First-principles data

At the DFT-PBE level, monoclinic Nb1 O4 Ti1 in P21/c, monoclinic (using the AlNbO4 cell parameters) shows a magnetization M of 0.1 μB per atom.
At the revTPSS level, face-centered cubic nickel (+1.5% (111) biaxial strain) shows a magnetization M of 0.7 μB per atom. Measurements on unstrained Ni (fcc, Fm-3m) find a saturation moment per atom of 0.62 μB.
According to DFT-PBE, rhombohedral Au6 Cs4 Ge2 Ni1 in R-3m, rhombohedral has a magnetization M of 0.0 μB per atom.
At the DFT-PBEsol level, V2SeS in P-6m2 (remark: not the ground state) shows a magnetization M of 0.9 μB per atom.
At the DFT-PBEsol level, hexagonal iron monoarsenide in P63/mmc, hexagonal (starting from the wurtzite structure) (remark: not the ground state; doubtful) shows a magnetization M of 0.8 μB per atom.
According to DFT-PBE, rhombohedral sodium titanium disulfide in R-3m, rhombohedral (using the NaCrS2 cell parameters) has a magnetization M of 0.1 μB per atom.
According to DFT-PBE, tetragonal Ga2 Pd2 Sm1 in I4/mmm, tetragonal has a magnetization M of 1.2 μB per atom.
At the DFT-r2SCAN level, monoclinic Al7 Bi4 Cr1 O18 in P2, monoclinic shows a magnetization M of 0.1 μB per atom.
At the DFT-PBEsol level, trigonal C1 Mn4 N1 Sn2 in P-3m1, trigonal shows a magnetization M of 0.8 μB per atom.
According to DFT-PBEsol, hexagonal Mn5Si3 in P63/mcm has a magnetization M of 1.4 μB per atom.
At the optB86b-vdW level, tetragonal copper manganese tin sulfide in I-42m, tetragonal (using the Cu2MnSnSe4 cell parameters) shows a magnetization M of 0.6 μB per atom. As measured, unstrained Cu2MnSnS4 (I-42m) has a saturation moment per atom of 0.5875 μB (in a saturating field, 1.4 K, vibrating-sample magnetometry).
At the DFT-PBE level, rhombohedral Fe3 Pt1 in R-3m, rhombohedral shows a magnetization M of 2.1 μB per atom. As measured, Fe3 Pt1 (Cu3Au type, Pm-3m) has a saturation moment per atom of 2.24 μB (0 K, ordered state).